Within PBEsol, ordered In0.5Ga0.5P0.5As0.5 (Pmm2, #25) is found to have a mean atomic volume of 24 Å³/atom.
Within GFN1-xTB (tight binding), CuPt-ordered In0.5Ga0.5P (R3m, #160) (under 1 GPa) (remark: without LO-TO splitting) is found to have a highest optical phonon frequency at Γ of 351 1/cm. In the lab, In0.5Ga0.5P (alloy, F-43m) at ambient pressure shows a highest zone-centre phonon of 372 cm⁻¹ (infrared transmission).
Within r2SCAN, Ba2TiSnO6 (Pmm2, #25) (under uniaxial strain of -0.8% in the [001] direction) is found to have a lattice parameter a of 4.075 Å, a lattice parameter b of 8.111 Å, a unit-cell edge length c of 4.088 Å, a density ρ of 6.602 g/cm^3, a mean NN distance of 2.140 Å and a minimum first-shell coordination distance d_min of Ti of 1.848 Å.
Within PBEsol, Ga2NP (P3m1) (remark: doubtful: the result may have an error that comes from the set-up or the analysis) is found to have a mean first-shell distance at the Ga site of 2.142 Å.